HfZrV2Si4 in Pmm2, at 5 GPa
functional: GGA-PBEsol
volume: 15 Å³/atom

IrNi2Cu in P4/mmm
functional: MACE-MPA-0 (machine-learned potential)
volume: 12 Å³/atom

hexagonal InAlO$_{3}$ in P6$_{3}$/mmc, at 3 GPa
functional: PBEsol+D3(BJ)
volume: 11 Å³/atom

CuAu-ordered GaAlAs$_{2}$ in P-4m2
functional: GGA-PBE
volume: 24 Å³/atom

hexagonal CsVBr$_{3}$ in P6$_{3}$/mmc
functional: r²SCAN
remark: not the ground state
volume: 33 Å³/atom
measured: volume 31.36 Å³/atom (diffraction)

monoclinic SnSi$_{3}$CGe$_{3}$ in Cm, -1.5% uniaxial strain along [010]
functional: GGA-PBE
volume: 20 Å³/atom

trigonal PtMoSe$_{3}$Te in P3m1
functional: LDA
volume: 21 Å³/atom

rhombohedral NaLiSbNbS$_{6}$ in R3, +1.5% uniaxial strain along [0001]
functional: PET-OMAD-S (machine-learned potential)
volume: 25 Å³/atom

Co2HfPt2 in I4/mmm
functional: GGA-PBEsol
volume: 15 Å³/atom

rhombohedral TiHfCN in R3m, +3.6% uniaxial strain along [0001]
functional: MACE-MPA-0 (machine-learned potential)
volume: 11 Å³/atom

La2Al3In in Pmm2, -1% biaxial strain in the (001) plane
functional: GGA-PBEsol
volume: 24 Å³/atom

rhombohedral GaBSb$_{2}$ in R3m
functional: GGA-PBE
volume: 24 Å³/atom

alpha-CsSnBr$_{3}$
functional: PET-OMAD-S (machine-learned potential)
volume: 38 Å³/atom

monoclinic VCo$_{2}$NiSi$_{2}$ in P2$_{1}$/m, -1% uniaxial strain along [001]
functional: PET-OMat-S (machine-learned potential)
volume: 12 Å³/atom

Mg4Ni3 in C2/m, -3% biaxial strain in the (001) plane
functional: MACE-MPA-0 (machine-learned potential)
volume: 16 Å³/atom

tetragonal Ba$_{2}$SrRu$_{3}$O$_{9}$ in P4/mmm
functional: MACE-MPA-0 (machine-learned potential)
volume: 13 Å³/atom